Calculated properties

Task: estimate the DFT (r2SCAN) result for Ba2IrNiZn6 (R-3m) (+1% uniaxial strain along [1-100]).
Answer: average DOS within approximately ±0.2 eV of the Fermi level 0.279 states/eV per atom, E(ε) − E(0) 0.272 meV per atom and uniaxial normal stress (compression negative) 0.449 GPa

Q: What does N12 give for LaAg3AuSi2 (Amm2) (remark: doubtful: the k-mesh, or the interpolation on it, may be too coarse)?
A: The average DOS within approximately ±0.2 eV of the Fermi level is 0.338 states/eV per atom.

Task: estimate the DFT (r2SCAN) result for PtCu (P2_13).
Answer: average DOS within approximately ±0.2 eV of the Fermi level 0.695 states/eV per atom, modulus of rigidity (Hill average) 7.98 GPa, VRH Young's modulus 23.62 GPa, C11 212.5 GPa, C12 200.9 GPa and C44 9.88 GPa

Task: estimate the OFR2 result for Nb2Ru3 (I4/mmm) (on the lattice of V2Ru3).
Answer: average DOS within approximately ±0.2 eV of the Fermi level 0.955 states/eV per atom

Q: What does DFT (r2SCAN) give for In4SbSe3 (I4/mmm) (-0.5% biaxial strain in the (001) plane)?
A: The average DOS within approximately ±0.2 eV of the Fermi level is 0.362 states/eV per atom, the E(ε) − E(0) is 0.426 meV per atom and the average in-plane normal stress (+ tensile, − compressive) is -0.499 GPa.

Task: estimate the MS2 result for BaAgIn6 (P4/mmm).
Answer: average DOS within approximately ±0.2 eV of the Fermi level 0.280 states/eV per atom

Q: What does r2SCAN+rVV10 give for WCoCu (I4mm)?
A: The average DOS within approximately ±0.2 eV of the Fermi level is 0.600 states/eV per atom and the avg. Fermi velocity v_F is 1.771 10⁵ m/s.

Task: estimate the DFT (r2SCAN) result for Ni2AgCuAl6 (P3m1) (+1.5% shear strain between [0001] and [11-20]).
Answer: average DOS within approximately ±0.2 eV of the Fermi level 0.190 states/eV per atom, E(ε) − E(0) 0.797 meV per atom and shear stress component 1.194 GPa

Task: estimate the DFT (LDA) result for ordered In0.75Ga0.25As (I4/mmm) (at 1.5 GPa).
Answer: average DOS within approximately ±0.2 eV of the Fermi level 0.545 states/eV per atom

Q: What does DFT-PBEsol give for Hf3PdCoAuAl3 (P-6)?
A: The average DOS within approximately ±0.2 eV of the Fermi level is 0.367 states/eV per atom.

Task: estimate the DFT-PBEsol result for TiMoTaC3 (P3m1) (at 4 GPa).
Answer: average DOS within approximately ±0.2 eV of the Fermi level 0.386 states/eV per atom

Task: estimate the vdW-DF-C09 result for Rh4NiAl5 (P4/mmm) (on the lattice of Co4NiAl5).
Answer: average DOS within approximately ±0.2 eV of the Fermi level 0.326 states/eV per atom

Q: What does DFT-PBEsol give for Y2Pt3Pd3 (Pmmm)?
A: The average DOS within approximately ±0.2 eV of the Fermi level is 0.723 states/eV per atom.

Task: estimate the DFT (LDA) result for SnGe2STe2 (P-3m1).
Answer: average DOS within approximately ±0.2 eV of the Fermi level 0.022 states/eV per atom

Q: What does TPSS give for B2 RhAl (-1% biaxial strain in the (110) plane)?
A: The average DOS within approximately ±0.2 eV of the Fermi level is 0.288 states/eV per atom, the avg. Fermi velocity v_F is 5.441 10⁵ m/s, the E(ε) − E(0) is 3.411 meV per atom and the average in-plane normal stress (+ tensile, − compressive) is -4.181 GPa.

Task: estimate the hybrid DFT (HSE06) result for Sc2ZrNiCu2Al3 (Amm2) (+2.25% biaxial strain in the (100) plane, other dimensions held).
Answer: average DOS within approximately ±0.2 eV of the Fermi level 0.378 states/eV per atom, E(ε) − E(0) 11.98 meV per atom and average in-plane normal stress (+ tensile, − compressive) 5.063 GPa

Q: What does DFT (r2SCAN) give for GaIn2AlN4 (I4/mmm)?
A: The average DOS within approximately ±0.2 eV of the Fermi level is 0.059 states/eV per atom.

Task: estimate the OFR2 result for IrPt5 (C2/m) (at 4 GPa).
Answer: average DOS within approximately ±0.2 eV of the Fermi level 1.554 states/eV per atom

Q: What does DFT-PBEsol give for Hf2Ti2PdCu (Cmmm) (-1.2% biaxial strain in the (001) plane)?
A: The average DOS within approximately ±0.2 eV of the Fermi level is 0.624 states/eV per atom, the E(ε) − E(0) is 2.968 meV per atom and the average in-plane normal stress (+ tensile, − compressive) is -2.220 GPa.

Q: What does WC give for Rh2B (Pnnm) (at 4 GPa)?
A: The average DOS within approximately ±0.2 eV of the Fermi level is 0.856 states/eV per atom.

Task: estimate the GFN1-xTB (tight binding) result for ordered Ge0.125Si0.875 (R-3m) (+0.8% biaxial strain in the (0001) plane).
Answer: average DOS within approximately ±0.2 eV of the Fermi level 0.707 states/eV per atom, E(ε) − E(0) 1.756 meV per atom and average in-plane normal stress (+ tensile, − compressive) 1.502 GPa

Task: estimate the PBEsol+SOC result for MoPt3Cu2 (P4/mmm) (-1% biaxial strain in the (001) plane) (remark: doubtful).
Answer: average DOS within approximately ±0.2 eV of the Fermi level 0.652 states/eV per atom

Q: What does DFT (r2SCAN) give for SnZn4Se5 (I4/mmm) (at 15 GPa)?
A: The average DOS within approximately ±0.2 eV of the Fermi level is 0.183 states/eV per atom.

Q: What does DFT (r2SCAN) give for hexagonal Fe3Sn?
A: The average DOS within approximately ±0.2 eV of the Fermi level is 0.540 states/eV per atom, the near-E_F spin polarization is -32.24 % and the largest atomic spin magnetic moment is 2.747 μ_B.
Experiment gives it an ordered moment of 2.27 μB (single crystal, for Fe, 2 K, SQUID saturation magnetisation per Fe).